Computed values

Formula	Space group	System	Theory	Remark	Result	measured
ScInGaN3	Imm2	-	PBE	-	volume 11.5 Å³/atom	-
ZnSnSb2	I-42d	at 4 GPa	r2SCANh	-	calculated smallest direct gap 0.991 eV	ZnSnSb2 (chalcopyrite, I-42d) at ambient pressure: band gap 0.4 eV (298 K)
indium orthoniobate (InNbO4)	Cmmm	-	LDA	-	volume 12.0 Å³/atom	InNbO4 (P2/c): volume 11.96 Å³/atom (diffraction)
stannic selenide (SnSe2)	-	two-dimensional crystal	PW91	-	calculated smallest direct gap 1.143 eV	-
PtAgCuCo	Pmmm	-	PBE	-	energy of formation 0.16 eV/atom	-
Zn2SiGeN4	Pc	-1% biaxial strain in the (001) plane	PBEsol	-	calculated smallest direct gap 2.816 eV	-
bismuth antimonide (BiSb)	R3m	-	PBEsol	-	volume 32.2 Å³/atom	-
PdIn	Pm-3m	+2% biaxial strain in the (001) plane	PBE	-	volume 18.3 Å³/atom	-
SnSiO4	F-43m	-	GW (G0W0 from LDA)	-	calculated band gap 5.99 eV	-
K2NaAsCl6	Fm-3m	at 1 GPa	PBE	-	hole mass (harmonic mean over directions) 2.277 m_e	-
molybdenum (Mo)	-	-	PBE	-	density of states within about 0.2 eV of the Fermi level 0.639 states/eV per atom; mean Fermi velocity 7.759 10⁵ m/s	-
Ca2SbF	R-3m	-	HSE06@PBE	-	calculated smallest direct gap 1.429 eV	-
Ga2S2Te	I4_1md	-3.6% biaxial strain in the (001) plane	PBEsol	doubtful	mean electron mass 0.34 m_e	-
LiBaBi	P-62m	-1% uniaxial strain along [0001]	PBE	without LO-TO splitting	top optical phonon 229 cm-1	-
nickel sulphide (NiS)	Fm-3m	-	RPBE	-	density of states within about 0.2 eV of the Fermi level 0.716 states/eV per atom; mean Fermi velocity 6.451 10⁵ m/s	-
ordered Ta0.4Nb0.6N	Amm2	-	PBE	-	lattice constant a 2.888 Å; lattice constant b 14.78 Å; lattice constant c 5.120 Å; density 10.80 g/cm³; mean distance to the nearest neighbour 2.226 Å	-
strontium titanium trioxide (SrTiO3)	P6_3/mmc	+1.2% biaxial strain in the (0001) plane	PBEsol	-	lattice constant a 5.616 Å; lattice constant c 13.60 Å; density 4.923 g/cm³; mean distance to the nearest neighbour 2.081 Å; shortest distance from Ti to its first shell of neighbours 1.902 Å; longest distance from Ti to its first shell of neighbours 2.010 Å	unstrained SrTiO3 (cubic perovskite, Pm-3m): density 5.116 g/cm³ (X-ray density)
cesium bismuth double molybdate (CsBiMo2O8)	P-3m1	-	PET-OMat-S (machine-learned potential)	-	volume 23.2 Å³/atom	-
Ti2NbCo9	Cmmm	+3.6% uniaxial strain along [100], other dimensions held	r²SCAN	-	calculated band gap 0.00 eV	-
ordered Mo0.25W0.75S2	Imm2	-	PBE+D3(BJ)	-	calculated band gap 0.85 eV	Mo0.25W0.75S2 (alloy, P63/mmc): optical gap 1.9 eV (1 layer, reflectance contrast at room temperature)
corundum-type diindium trisulfide	-	+2.4% biaxial strain in the (0001) plane	PBE	-	volume 23.5 Å³/atom	unstrained In2S3 (R-3c): volume 21.83 Å³/atom (diffraction)
InGaSSe	-	two-dimensional crystal	HSE06	-	ionization energy 6.25 eV	-
ordered Ge0.125Si0.875	Cm	started as Cm	PBEsol	-	calculated band gap 0.44 eV	-
BaFe2S3	Cmcm	-	PET-MAD-S 1.6 (machine-learned potential)	-	volume 19.9 Å³/atom	volume 21.70 Å³/atom (diffraction)
dilithium carbonate (Li2CO3)	P6_3/mmc	-	mBJ	doubtful	hole mass (harmonic mean over directions) 1.832 m_e	-
SnGe6Si	Cm	+3% biaxial strain in the (001) plane	GFN1-xTB (tight binding)	-	density of states within about 0.2 eV of the Fermi level 0.085 states/eV per atom; energy relative to the unstrained cell 13.86 meV/atom; mean in-plane stress, positive in tension 2.850 GPa	-
ordered Ta0.5Nb0.5C	P-6m2	-	rSCAN	-	density of states within about 0.2 eV of the Fermi level 0.424 states/eV per atom; mean Fermi velocity 6.285 10⁵ m/s	-
Pb4C3Ge	Amm2	-3% biaxial strain in the (010) plane	r²SCAN	-	lattice constant a 3.757 Å; lattice constant b 8.188 Å; lattice constant c 11.01 Å; density 9.193 g/cm³; mean distance to the nearest neighbour 2.343 Å; shortest distance from C to its first shell of neighbours 2.285 Å	-
Li2BiSbS4	Pmma	at 1 GPa	PBEsol	-	volume 20.4 Å³/atom	-
ordered NbS1.5Se0.5	P3m1	-	PBE+D3(BJ)	without LO-TO splitting	top optical phonon 388 cm-1	-
Hf3Co3GeSi2	P-62m	-	PBEsol	-	density of states within about 0.2 eV of the Fermi level 0.686 states/eV per atom; largest spin moment on one atom 0.000 μB	-
GaSc3N4	Imma	-	PET-OMat-S (machine-learned potential)	-	volume 11.2 Å³/atom	-